Calculated properties

Within r2SCAN, the (110) surface of Ta [Im-3m] (11.6 Å film) is found to have a nearest-neighbor distance averaged over all atoms of 2.793 Å, a slab thickness d between the centres of the outermost atoms of 9.124 Å and a minimum atomic pair distance r_min of 2.776 Å.
When undoped SrTiO3 (cubic perovskite, Pm-3m) is measured, the band gap is 3.2 eV. Within PBEsol, indium at the titanium position in SrTiO₃ (strontium titanium oxide) [Pm] (1 in 6) is found to have a calculated width of the largest electronic gap close to EF of 2.471 eV and a calculated E_gap (HOMO-LUMO) of 0.000 eV.
The (010) surface of TiVSi₄ (titanium vanadium silicide) [Amm2] (3.4 Å film) was studied in WC, where its E_vac − EF equals 4.6 eV.
Within PBE+D3(BJ), AlNbTe₄ (aluminum niobium telluride) [P2/m] is found to have an average interlayer distance d of 6.292 Å.
Ga₂SSe₂TeTl₂ [Fmm2] was studied in PET-OMAD-S (machine-learned potential), where its cell volume per atom equals 26 Å³/atom.
A neutral tungsten-site vacancy in TaWS₄ (tantalum tungsten sulfide) [P6̄m2] (24-atom cell) was studied in LDA, where its mean density of states in a window of roughly ±0.4 eV centred on EF equals 0.654 states/eV per atom.
Experimentally, GaS (3-layer polytype, R-3m) has a band gap of 2.55 eV (film, room-temperature photoluminescence). Within r2SCAN+D3(BJ), a sheet of GaS [R-3m] (2 layers) is found to have a calculated energy gap of 2.5 eV.
ordered Bi₂Se₂.₅Te₀.₅ [C2/m] was studied in PBE+D3(BJ), where its E_form equals -0.3 eV atom⁻¹.